First-principles data

| Compound | Symmetry | Method | Result | expt. |
|---|---|---|---|---|
| CsCl-type RuGa | - | DFT (r2SCAN) | density 10.52 g/cm³; energy above competing phases 5 meV/atom; cohesive energy 4.89 eV/atom; states at Fermi level 0.88 per eV per atom | - |
| tetragonal Ca1 K2 Sn1 Te4 | No. 121 | hybrid DFT (HSE06) | theoretical least direct gap 1.76 eV | - |
| AgBi2O2Cl3 | P4/nmm | r2SCAN+rVV10 | formation energy -1.29 eV per atom | - |
| orthorhombic Cs2 O2 Pt1 | No. 71 | r2SCAN+rVV10 | bulk modulus 66 GPa | - |
| monoclinic F4 Li1 Mo1 | No. 13 | DFT (PBE) | largest atomic moment 0.71 μB; magnetisation 0.00 T; lead of parallel spins over the best other order -447 meV per magnetic atom | - |
| MgMnCl4 | Fdd2 | r2SCAN+U+rVV10 | density 2.81 g/cm³; energy above competing phases 16 meV/atom | - |
| orthorhombic S1 Sb2 Se2 | No. 62 | hybrid DFT (HSE06) | theoretical least direct gap 1.69 eV | S1 Sb2 Se2 (alloy, Pnma): band gap 1.25 eV (nanostructure, optical absorption) |
| tetragonal As1 Mn2 Po1 Rb1 | No. 107 | DFT (r2SCAN) | lead of parallel spins over the best other order -331 meV per magnetic atom | - |
| hexagonal C3 Ca3 Ir1 N3 | No. 176 | DFT (r2SCAN) | volume 16.1 Å³ per atom | - |
| monoclinic Fe1 Se2 Tl2 | No. 12 | DFT (r2SCAN) | density 7.12 g/cm³; energy above competing phases 21 meV/atom; cohesive energy 3.20 eV/atom | - |
| monoclinic Cu1 Mn1 Te2 Tl1 | No. 9 | DFT (r2SCAN) | largest altermagnetic splitting 0.28 eV; mean altermagnetic splitting 0.045 eV; lead of the best altermagnetic order over the best other 19.2 meV per magnetic atom | - |
| trigonal Cu1 Na1 Se2 Sn1 | No. 156 | hybrid DFT (HSE06) | net magnetic moment 0.00 μB per atom | - |
| NbHTe2 | P63/mmc | r2SCAN+rVV10 | volume 21.0 Å³ per atom | - |
| monoclinic scandium carbodiimide (Sc₂(CN₂)₃) | No. 12 | r2SCAN+D4 | formation energy -0.89 eV per atom | - |
| CsAgF4 | I4/mcm | r2SCANh | formation energy -1.89 eV per atom | - |
| hexagonal S2 Ta1 Tl1 | No. 194 | rev-vdW-DF2 | density 9.01 g/cm³; energy above competing phases 0 meV/atom; states at Fermi level 0.43 per eV per atom | - |